Simulation summary

| formula | symmetry | case | theory | cell volume per atom [Å3/atom] | measured |
|---|---|---|---|---|---|
| Sc$_{2}$AlN$_{3}$ | P$\bar{3}$m1 | - | AM05 | 10 | - |
| MgMn$_{6}$Sn$_{6}$ | P6/mmm | antiferromagnetic order between adjacent (10$\bar{1}$1) planes | GGA-PBE | 18 | - |
| β-GaAlO$_{3}$ | - | - | SevenNet-0+D3(BJ) (machine-learned potential) | 10 | - |
| BaPbTi$_{2}$O$_{6}$ | Pmm2 | - | GGA-PBEsol | 13 | - |
| PbGa$_{2}$O$_{4}$ | Cc | under biaxial strain of +1.5% in the (001) plane | PET-OMat-S (machine-learned potential) | 16 | unstrained PbGa2O4 (P1): volume = 15.07 Å³/atom (diffraction) |
| CuZnS2 | P-6m2 | - | PBE+D3(BJ) | 19 | - |
| V$_{2}$TaNbO$_{8}$ | C2/m | under biaxial strain of +3% in the (100) plane | PET-OMat-S (machine-learned potential) | 12 | - |
| K$_{2}$V$_{8}$O$_{17}$ | C2/m | - | PBE+U | 13 | - |
| WMoC | Pna2$_{1}$ | - | PET-OMat-S (machine-learned potential) | 13 | - |
| AuAlTe2 | P3m1 | - | GGA-PBEsol | 30 | - |
| TiVO$_{4}$ | I$\bar{4}$m2 | initial symmetry I$\bar{4}$m2 | GGA-PBE | 11 | - |
| Al8As7Sb | Pm | -1.2% uniaxial strain along [010] | GFN1-xTB (tight binding) | 22 | - |
| Ba$_{3}$Cd$_{2}$As$_{4}$ | C2/m | - | PET-OMat-S (machine-learned potential) | 31 | volume = 29.56 Å³/atom (296 K, diffraction) |
| LiGd$_{2}$Ge$_{2}$Si | Pnnm | - | PBE+U | 21 | - |
| Ni$_{3}$Fe | R$\bar{3}$m | [11$\bar{2}$0] axis strained uniaxially by -1% | GGA-PBEsol | 11 | unstrained Ni3Fe (Pm-3m): volume = 11.14 Å³/atom (diffraction) |
| CaAu2Si2 | I4/mmm | at 6 GPa | DFT-LDA | 17 | CaAu2Si2 (I4/mmm) at ambient pressure: volume = 18.70 Å³/atom (diffraction) |
| Ni2PdSn | Fm-3m | - | GGA-PBE | 14 | - |
| L12 ScPd$_{3}$ | - | - | GGA-PBE | 16 | volume = 15.79 Å³/atom (diffraction) |
| AuAg9In2 | Cmmm | +1.6% uniaxial strain along [100] | PET-MAD-S 1.6 (machine-learned potential) | 18 | - |
| ScAlIn$_{2}$N$_{4}$ | P2/m | - | GGA-PBE | 12 | - |
| hexagonal dinickel silicide | - | - | DFT-LDA | 10 | volume = 10.51 Å³/atom (diffraction) |
| TaSbO$_{5}$ | I4mm | under an applied pressure of 2 GPa | GGA-PBEsol | 18 | - |
| Ta$_{5}$VN$_{6}$ | Cm | - | GGA-PBEsol | 11 | - |
| NaLaSn$_{2}$O$_{6}$ | P4/mmm | under an applied pressure of 12 GPa | revPBE+U | 13 | - |
| hexagonal K3Bi | P63/mmc | - | DFT-LDA | 41 | volume = 45.17 Å³/atom (diffraction) |
| AlB$_{5}$P$_{6}$ | Amm2 | under an applied pressure of 1.5 GPa | GFN1-xTB (tight binding) | 16 | - |
| rhombohedral Bi2SSeTe | R3m | - | SevenNet-l3i5+D3(BJ) (machine-learned potential) | 29 | - |
| Nb$_{6}$InSi | Pm$\bar{3}$ | - | MACE-MPA-0 (machine-learned potential) | 18 | - |
| boron phosphate (BPO$_{4}$) | I222 | [100] axis strained uniaxially by +1.5% | PBE+D3(BJ) | 12 | unstrained BPO4 (P3121): volume = 9.48 Å³/atom (diffraction) |
| In$_{8}$PAs$_{7}$ | I$\bar{4}$2m | - | GGA-PBEsol | 28 | - |
| HfTiSe$_{4}$ | Cmmm | - | GGA-PBEsol | 24 | - |
| YAl$_{2}$Si$_{2}$ | P$\bar{3}$m1 | under an applied pressure of 8 GPa | r2SCAN meta-GGA | 18 | YAl2Si2 (P-3m1) at ambient pressure: volume = 20.06 Å³/atom (diffraction) |